First-principles data

| compound | symmetry | measured | method | result |
|---|---|---|---|---|
| CaCr2O4 | Fd-3m | CaCr2O4 (Pmmn): volume 11.79 Å³/atom (diffraction) | r²SCAN+U | cell volume per atom 11.7 Å3/atom |
| BiScS3 | Pnma | - | r²SCAN+rVV10 | shear modulus 24 GPa; E 62 GPa |